First-principles data

Mg1 O2 Zn1 (Cmmm), substitutional Al on the Zn site, doped at 1 in 8, biaxially strained by +1.6% in the (001) plane (tetragonal {001}) / PBE / a: 7.994 Å / unit-cell parameter b: 8.017 Å / length of lattice vector c: 3.251 Å / mean distance between the dopant and its 4 nearest neighbours: 1.819 Å / ΔV/V (per-atom volumes): -0.075 %
rutile-type iridium dioxide, substitutional N on the O site, 1 out of 16 / PBEsol / a: 4.475 Å / length of lattice vector c: 3.151 Å / mean distance between the dopant and its 3 nearest neighbours: 1.915 Å / ΔV/V (per-atom volumes): 0.042 %
As2 Ga1 In2 Sb1 (P3m1) / PBEsol / a: 4.308 Å / length of lattice vector c: 10.62 Å
Ni2 S1 Se1 (P4mm) / rev-vdW-DF2 / a: 3.739 Å / length of lattice vector c: 4.854 Å / density: 5.588 g/cm³ / mean nearest-neighbour distance: 2.241 Å / average interlayer spacing: 4.854 Å
L12 ScPd₃ (Pm3̄m), substitutional Sn on the Pd site, 1 out of 24 / PBEsol / a: 3.958 Å / mean distance between the dopant and its 12 nearest neighbours: 2.839 Å / ΔV/V (per-atom volumes): 1.094 %
gray arsenic (R3̄m) / PBE+D3(BJ) / a: 3.787 Å / length of lattice vector c: 10.10 Å / density: 5.952 g/cm³ / mean nearest-neighbour distance: 2.535 Å / average interlayer spacing: 3.366 Å; vs measured: a = 3.768, c = 10.574 Å (arsenic type), density = 5700 kg/m³ (grey, rhombohedral)
EuCo2Si2 (I4/mmm) / PBE / a: 3.915 Å / length of lattice vector c: 10.04 Å / density: 7.038 g/cm³ / mean nearest-neighbour distance: 2.439 Å / min. internuclear distance: 2.280 Å; vs measured: a = 3.922, c = 9.836 Å (300 K, synchrotron powder diffraction)
Cd1 Se2 Zn1 (R3m), substitutional Cu on the Zn site, 1 out of 7 / PBE / a: 4.185 Å / length of lattice vector c: 20.75 Å / mean distance between the dopant and its 4 nearest neighbours: 2.463 Å / ΔV/V (per-atom volumes): -0.879 %
Ni1 Si2 Zr1 (Pmn2₁) / PBEsol / a: 3.848 Å / unit-cell parameter b: 5.639 Å / length of lattice vector c: 5.173 Å / density: 6.098 g/cm³ / mean nearest-neighbour distance: 2.442 Å / min. internuclear distance: 2.343 Å
As3 Ga1 Ti2 (P6̄m2), substitutional Si on the Ga site, 1 out of 4 / PBE / a: 3.615 Å / length of lattice vector c: 10.57 Å / mean distance between the dopant and its 6 nearest neighbours: 2.942 Å / ΔV/V (per-atom volumes): 1.845 %
Ge4 N8 Si1 Sn1 (C2/m), substitutional C on the N site (next to 3 Ge and 1 Si), x_C = 6.25% / PBEsol / a: 10.16 Å / unit-cell parameter b: 5.829 Å / length of lattice vector c: 5.929 Å / mean distance between the dopant and its 4 nearest neighbours: 2.031 Å / ΔV/V (per-atom volumes): 0.896 %
Al3 As2 Sb1 (P3m1) / PBEsol / a: 4.127 Å / length of lattice vector c: 10.13 Å